r²SCAN gives hexagonal Fe₆Si₂B [No. 189] an E_form of -0.27 eV/atom.
r²SCAN predicts that rhombohedral barium strontium oxide Ba₃Sr₄O₇ [No. 166] (temperature: 300) has a κL along c at 300 K (r2SCAN-BTE) of 3.47 W/m-K.
r²SCAN predicts that B20 rhodium silicide(100) has a specific surface energy of 1.52 J/m².
r²SCAN gives Ba2Nb5O9 [P4/mmm] a bulk modulus of 194 GPa.
r²SCAN gives FeSi-type cobalt monosilicide a visible light transmittance of a film 10 nm thick of 28 %, a negative of the ratio of the real to the imaginary part of the permittivity at 633 nm of 0.00, a R(633 nm) of 42 %, a polarised reflectance contrast ΔR at 633 nm of 0 points and a color coordinate difference a* − b* of -4.5.
r²SCAN predicts that Pt4Ag [R-3m] has a G of 55 GPa and a Young's modulus (Y) of 152 GPa.
r²SCAN predicts that the (10-11) surface of AlB2-type VB2 [P6/mmm] has an E_vac − EF of 4.68 eV. As measured, VB2 (P6/mmm) has a work function of 3.95 eV (thermionic emission).
r2SCAN+rVV10 predicts that orthorhombic CdAsP [No. 24] has a maximum directional lattice thermal conductivity at 300 K from the Boltzmann transport equation with r2SCAN of 6.13 W/m-K.
r2SCANh predicts that tetragonal potassium barium bismuth oxide KBa₄Bi₃O [No. 140] has an average volume per atom of 38.3 Å^3/atom. Experiment gives KBa4Bi3O (I4/mcm) a volume of 37.22 Å³/atom (293 K, diffraction).
r2SCAN+rVV10 predicts that monoclinic lanthanum molybdenum oxide LaMoO₄ [No. 14] has a computed Eg (direct) of 0.62 eV.
r2SCAN with independent particles and HSE06's gap, where absorption reaches 1 per μm gives B-tantalum pentoxide (remark: by direct transitions alone, 0.27 eV above the indirect gap) a photon energy at which the absorption coefficient reaches 1 μm⁻¹ of 5.00 eV.
r2SCAN+rVV10 predicts that DySnO3Cl [C2/m] (remark: 4f levels left out) has a computed energy gap of 3.99 eV.
r²SCAN predicts that orthorhombic SrB₄O₇ (strontium tetraborate) [No. 31] has an E_form of -2.82 eV/atom. As measured, it has a formation enthalpy of -3332.6 kJ/mol (orthorhombic, 298 K).
r2SCANh gives tetragonal ordered Mg₀.₅Hg₀.₅SiP₂ [No. 82] an electronic part of the relative permittivity (εel) of 9.15, a lowest zone-centre optical mode frequency of 72 1/cm and a highest phonon frequency at Γ with the non-analytical term correction of 517 1/cm.
r²SCAN gives hexagonal intermetallic SmPd₂Al₃ [No. 191] (remark: 4f levels left out) a computed energy gap of 0.00 eV.
r²SCAN predicts that Sr3Ge2O7 [I4/mmm] has a phononic thermal conductivity κph parallel to the crystallographic a axis at 300 K from the BTE at the r2SCAN level of 9.08 W/m-K, a lattice contribution to the thermal conductivity along b at 300 K (Boltzmann transport, r2SCAN meta-GGA) of 9.08 W/m-K, a κL along c at 300 K (r2SCAN-BTE) of 5.16 W/m-K, a Λ at κ_cum/κL = 0.5 (r2SCAN phonon BTE, 300 K) of 32.0 nm, an isotropic average of the lattice thermal conductivity tensor at 300 K without isotopic disorder (phonon Boltzmann equation, r2SCAN meta-GGA) of 7.81 W/m-K and a τ_4ph⁻¹/τ_tot⁻¹ for heat-carrying modes (r2SCAN-BTE, T = 300 K) of 6.1 %.
r²SCAN predicts that orthorhombic intermetallic Tb₃Au₃Ga₈ [No. 71] has an average volume per atom of 18.7 Å^3/atom.
r2SCAN+rVV10 predicts that tetragonal intermetallic MgNiIn₄(102) [No. 140] (spin polarization neglected) has a specific surface energy of 0.81 J/m².
r2SCAN+rVV10 gives cubic NaCs₂AsBr₆ [No. 225] a G of 13 GPa and a Young's modulus (Y) of 32 GPa.
r2SCAN+DMFT at 600 K with a fixed double counting, paramagnetic, with an assumed rate for phonons predicts that C15 Co₂Lu (remark: with mostly assumed scattering) has an electrical resistivity at 600 K from dynamical mean-field theory of 80 μΩ cm and a DMFT thermopower in the paramagnetic state at 600 K of -32 μV K⁻¹.
r2SCAN with the coupling to phonons predicts that tetragonal tantalum silicide Ta₃Si₂ [No. 127] has a r2SCAN Sommerfeld coefficient of 10.60 mJ/(mol K²).
r2SCAN+rVV10 predicts that Hg2Ge2As3P [C2] has a width of the hyperbolic energy window of 0.00 eV, a C*ab of 6, a lightness index L* of 69, an a* (+ red, − green) of 6, a b* color value (+ yellow, − blue) of -2 and a planar-surface αs of 57 %.
HSE06 gives LN-type zinc metastannate a computed energy gap of 3.21 eV. When ZnSnO3 (R3c) is measured, the band gap is 3.4 eV.
r2SCAN+D4 gives rhombohedral SiTe (silicon monotelluride) [No. 160] a net spin moment of 0.00 μB/atom.